Simulation summary

Mn2FeSn in Ama2, (100) surface, 6.4 Å film by GGA-PBE -> net magnetic moment 2.18 μB per atom
cubic Ge₃N₄ in I4̄3d, cubic, gallium-for-germanium substitution, substitution level 1/12 by GGA-PBEsol -> substitution energy 0.64 eV
InGa₂Sb₃Te₉, two-dimensional crystal by GGA-PBEsol -> formation energy -0.12 eV per atom
InGaSeTe, Pb substituting for Ga in a sheet, 1 in 9 by GGA-PBEsol (remark: doubtful) -> net spin moment of the cell 0.500 μB, largest spin moment on one atom 0.050 μB
cubic Si₄Ge₃C in P4̄3m, cubic, neutral germanium vacancy, 32-atom host supercell by DFT-LDA -> density of states within about 0.4 eV of the Fermi level 0.234 states/eV per atom
beta-Si3N4 in P63/m, neutral O interstitial, 28-atom cell by HSE03 -> calculated widest gap near the Fermi level 5.008 eV, calculated gap between filled and empty levels 5.008 eV [experiment: undoped Si3N4 (amorphous): band gap = 5.0 eV (298 K)]
ZrTiO4 in P2/c, (001) surface, 12.7 Å film by GGA-PBEsol -> calculated smallest direct gap 2.227 eV [experiment: bulk ZrTiO4 (alloy, Pbcn): band gap = 3.65 eV (diffuse reflectance at room temperature)]
hexagonal Hf₅GaSn₃ in P6₃/mcm, hexagonal, scandium-for-hafnium substitution (8-fold site), substitution level 1/20 by DFT-LDA (remark: doubtful: it includes the strain energy of another functional's geometry) -> substitution energy -0.17 eV
tetragonal ordered Sr₀.₅Ca₀.₅Zr₀.₅Ti₀.₅O₃ in I4̄, tetragonal by DFT-LDA (remark: doubtful: the cell and its end members may not have kept one structure) -> energy of mixing from Sr2ZrTiO6 and Ca2ZrTiO6 in the I4/m structure 1.464 meV/atom
rhombohedral ordered CdS₀.₆Se₀.₄ in R3m, rhombohedral, (112̄0) surface, 8.5 Å thin film by Stillinger-Weber (force field) -> surface energy 0.85 J/m²
trigonal Pb₃SeTe₂ in P3̄m1, trigonal, (101̄0) surface, 11.8 Å thin film by DFT-LDA (remark: doubtful: it includes the strain energy of another functional's geometry) -> surface energy 0.48 J/m²
monoclinic ordered Hf₀.₅Ti₀.₅SSe in P2/m, monoclinic, two-dimensional crystal, number of layers: 2 by PBE+D3(BJ) -> work function 5.46 eV
tetragonal LiAg in I4₁/amd, tetragonal, (001) surface, 9.1 Å thin film by PBE+D4 (remark: doubtful) -> density of states within about 0.2 eV of the Fermi level 0.251 states/eV per atom
PbSb2Te4 in R-3m, sheet, 2 layers by rev-vdW-DF2 -> mean distance to the nearest neighbour 3.102 Å, height between the outermost atoms 25.21 Å, mean spacing of the layers 13.97 Å
In3Ga3As5Sb in Pm by GGA-PBE -> volume 27.7 Å³ per atom
monoclinic Ga₇PAs₄Sb₂ in Cm, monoclinic, neutral antimony antisite on the arsenic site (site 2 of 4), relative to the pure elements, supercell of 42 atoms by GGA-PBEsol -> formation energy 0.46 eV
monoclinic Ni₃IrSi₄ in Pm, monoclinic, gallium-for-silicon substitution (site 4 of 4), substitution level 1/16 by GGA-PBEsol -> lattice constant a 5.216 Å, lattice constant b 3.329 Å, lattice constant c 5.781 Å, mean distance from the doped site to its 8 nearest neighbours 2.505 Å, change in volume per atom 0.539 %
monoclinic Na₂LiSc₃N₃Cl₃ in Cm, monoclinic by HSE -> calculated band gap 4.74 eV
monoclinic IrPtSi₂ in P2₁/m, monoclinic by r²SCAN -> density of states within about 0.4 eV of the Fermi level 0.140 states/eV per atom
SrSnP in P4/nmm by RPBE+D3 (remark: doubtful: it includes the strain energy of another functional's geometry) -> formation energy -0.75 eV per atom
YAl2Ge2 in P-3m1, Sb substituting for Ge, 1 in 12 by GGA-PBE -> density of states within about 0.4 eV of the Fermi level 0.321 states/eV per atom
trigonal Ca₂AsCl in P3m1, trigonal by LAK -> calculated widest gap near the Fermi level 2.110 eV, calculated gap between filled and empty levels 2.110 eV
trigonal K₂PtC₂ in P3̄m1, trigonal by GGA-PBE -> highest zone-centre vibration of the computed cell 1831 cm⁻¹
cubic Sr₂TaTiO₆ in Fm3̄m, cubic by MS2 -> calculated band gap 0.00 eV